DFT results

## orthorhombic Eu₂SiO₄ in Ama2
r2SCAN results
net magnetic moment μ: 2.00 Bohr magnetons per atom
expt.: Eu2SiO4 (orthorhombic, Pnma): saturation moment per atom = 1.71 μB (powder, 0 K)

## monoclinic ordered Cs₀.₅Na₀.₅Sn in C2/c
PBE results
heat of formation: -0.26 eV atom⁻¹

## orthorhombic Ba₃AsAt₃ in Pmmm
r2SCAN results
heat of formation: -1.70 eV atom⁻¹

## trigonal NaTaNbSe₄ in P3m1
vdW-DF-cx results
average volume per atom: 21.6 Å³/atom

## CoB in Pnma, pH: 7
a Pourbaix diagram (r2SCAN, with tabulated energies of ions and oxides) results
Gibbs free energy relative to the stable Pourbaix phases at 1.23 V and pH 7: 4.46 eV atom⁻¹
dissolved plus gaseous atom fraction on an O- and H-free basis (pH = 7, E = 1.23 V): 50 %
volume ratio of oxygen-containing solid products to the parent phase at pH 7 and 1.23 V: 2.0

## triclinic NHCl₄ in P-1
r2SCAN+D4 results
energy relative to competing phases: 309 meV atom⁻¹

## monoclinic CaMgAu₂ in P2₁/m
r2SCAN results
bulk modulus B: 47 GPa

## hexagonal CsK₂Cd₃P₃ in P-62m
r2SCAN results
net magnetic moment μ: 0.00 Bohr magnetons per atom

## tetragonal LiMgAs in P4/nmm
r2SCAN results
average volume per atom: 19.9 Å³/atom

## trigonal Nb₅C₃Te₄ in P-3m1
PBE results
theoretical density: 6.94 g cm⁻³
energy relative to competing phases: 30 meV atom⁻¹
atomisation energy per atom: 6.19 eV atom⁻¹
DOS at the Fermi level: 0.23 per eV per atom

## rhombohedral LiLaSnP₂ in R3m
r2SCAN results
theoretical density: 4.57 g cm⁻³
energy relative to competing phases: 27 meV atom⁻¹
atomisation energy per atom: 4.06 eV atom⁻¹

## FeBr2·2H2O in Cm
r2SCAN+U+rVV10 results
theoretical density: 3.06 g cm⁻³